Calculated properties

IrKS2 in No. 160, -1.5% uniaxial strain along [0001]; PBEsol+SOC (remark: without LO-TO splitting); top zone-centre optical mode: 343 cm-1
Al4P2BiSb in No. 115; PBEsol (remark: without LO-TO splitting); top zone-centre optical mode: 404 cm-1
Ba2Sc2O5 in P4/mmm; PBEsol (remark: without LO-TO splitting); top zone-centre optical mode: 739 cm-1
infinite-layer CuCaO2, -2% uniaxial strain along [100]; rev-vdW-DF2 (remark: without LO-TO splitting); top zone-centre optical mode: 649 cm-1 [measured: CuCaO2 (infinite-layer, P4/mmm): highest zone-centre phonon 573 cm⁻¹ (film, 300 K, infrared reflectivity)]